Calculated properties

We ran HSE06 on CdLi₄Si₂Te₃Se₄ (C2, No. 5) and found that its theoretical band gap is 3.0 eV.

We ran r²SCAN+U+rVV10 on VLiF₆ (R3, No. 146) and found that its barrier to sliding is 1.00 meV/Å².

When TaGa₂SbO₈ (P2/c, No. 13) is calculated with HSE06 with spin-orbit coupling where it matters, over all directions, the electron effective mass is 2.16 m_e.

We ran r²SCANh on TiSi₂O₆ (C2/c, No. 15) and found that its theoretical least direct gap is 4.91 eV, its density is 3.19 g/cm³ and its energy above competing phases is 25 meV/atom.

We ran r2SCAN on Ta₅Ge₃B (P6₃/mcm, No. 193) and found that its magnetic moment is 0.0 μB/atom.

When strontium peroxide (SrO₂) (I4/mmm, No. 139) is calculated with r²SCAN, harmonic, the lowest optical phonon at Γ (negative if imaginary) by r2SCAN is 113 cm⁻¹, the highest phonon at Γ without the LO shift by r2SCAN is 928 cm⁻¹, the lowest phonon among the waves that double the cell (negative if imaginary) by r2SCAN is 13 cm⁻¹, the most imaginary phonon (negative, or 0 if there is none) by r2SCAN is 0 cm⁻¹, the top of the phonon spectrum by r2SCAN is 929 cm⁻¹ and the mean phonon frequency by r2SCAN is 261 cm⁻¹. As measured, SrO2 (I4/mmm) has a highest zone-centre phonon of 865 cm⁻¹ (powder, Raman).

We ran r²SCAN+rVV10 on Sn₆GaCa₇KTe₇O₄₂ (P1, No. 1) and found that its volume is 14 Å³/atom.

We ran r2SCAN on AlCuNi₂ (P4/mmm, No. 123) and found that its volume is 11 Å³/atom.

We ran DD-RSH-CAM with spin-orbit coupling on Al₁₃MgNaTe₂₀ (P1, No. 1) and found that its theoretical excess of the least direct gap over the band gap by DD-RSH-CAM is 0.06 eV.

When PrSiC₆ (P6/mmm, No. 191) is calculated with r²SCAN+rVV10, the volume is 12 Å³/atom.

We ran r2SCAN on Ti₁₅PbO₃₂ (P-4m2, No. 115) and found that its volume is 12 Å³/atom.

We ran r2SCAN on AlCu₄Sr(010) surface (Cmmm, No. 65) and found that its surface energy is 1.1 J/m2.

We ran r2SCAN on Sc9Pt10 (P4/m) and found that its density is 11.49 g/cm³, its cohesive energy is 6.12 eV/atom and its states at Fermi level is 0.461 per eV per atom.

When ZrHf₃CsN₅(001) surface (Pm, No. 6) is calculated with r²SCAN+rVV10, the surface energy is 0.1 J/m2.

When the (11-20) surface of MnNi3Sn2 (P-3m1) is calculated with RPBE, the adsorption energy of O by RPBE is 0.39 eV, the adsorption energy of CO by RPBE is -0.92 eV and the adsorption energy of O less that of CO by RPBE is 1.31 eV.

When Pt₃Co (R-3m, No. 166) is calculated with r2SCAN, the density is 18.53 g/cm³, the energy above competing phases is 54 meV/atom, the cohesive energy is 5.52 eV/atom and the states at Fermi level is 0.92 per eV per atom.

We ran HSE06 on Mg2TlSn2As5 (C222) and found that its theoretical least direct gap is 0.70 eV and its theoretical band gap with spin-orbit coupling is 0.58 eV.

We ran the study of adsorption in BEEF-vdW (on RPBE's structures) on the (0001) surface of PdTi4Te8 (P-3m1) (slab: large) and found that its spread of the adsorption energy of Cl over BEEF-vdW's ensemble is 0.18 eV.

We ran HSE06 on CrGaSe₃ (P31c, No. 159) and found that its theoretical band gap is 1.6 eV.

We ran r2SCAN on HfGdKO₄ (Pnma, No. 62) and found that its bulk modulus is 107 GPa.

We ran r²SCAN+DMFT at 600 K with a fixed double counting, paramagnetic on L10 FePt (P4/mmm) (double counting: fixed, kelvin: 600) and found that its paramagnet's gap by DMFT is 0.0 eV.

When SrCa15SmCu31O64 (P1) is calculated with r²SCAN+U (remark: 4f levels left out), the theoretical band gap is 0.5 eV.

When Au₂Ni₉O₁₃ (Cm, No. 8) is calculated with r2SCAN, the magnetic moment is 0.0 μB/atom.

We ran r2SCAN on the (001) surface of Mg23HgN16 (P1) and found that its surface energy is 1.4 J/m2.

We ran r2SCAN on an oxygen self-interstitial in Sn₂Ba₅O₉ (I4/mmm, No. 139) and found that its binding energy of one added O atom is 0.22 eV, its volume that one added O atom takes up is 10.8 Å³ and its change of the cell's net moment with one O atom added is 0.00 μB.

We ran r²SCAN+rVV10 on BeZn₂S₃ (Cmc2₁, No. 36) and found that its volume is 18 Å³/atom.

When ZrThAs₂ (R-3m, No. 166) is calculated with r2SCAN, the magnetic moment is 0.0 μB/atom.

We ran HSE06 on TaSc₁₅Bi₁₂Ca₁₆S₂₀ (R3m, No. 160) and found that its theoretical band gap is 0.0 eV.

We ran r2SCAN on Ta₂Ti₂C₂Sb (P6₃/mmc, No. 194) and found that its density is 10.01 g/cm³, its energy above competing phases is 46 meV/atom, its cohesive energy is 6.88 eV/atom and its states at Fermi level is 0.36 per eV per atom.

We ran r²SCAN+rVV10 on In₄MnON₄ (Cmc2₁, No. 36) and found that its shear modulus is 47 GPa and its Young's modulus is 126 GPa.

We ran r2SCAN on Be₄SrO₅ (P2₁/c, No. 14) and found that its formation energy is -2.9 eV/atom.

We ran r2SCAN on Hf₉N₈Te₈ (R-3m, No. 166) and found that its bulk modulus is 90 GPa.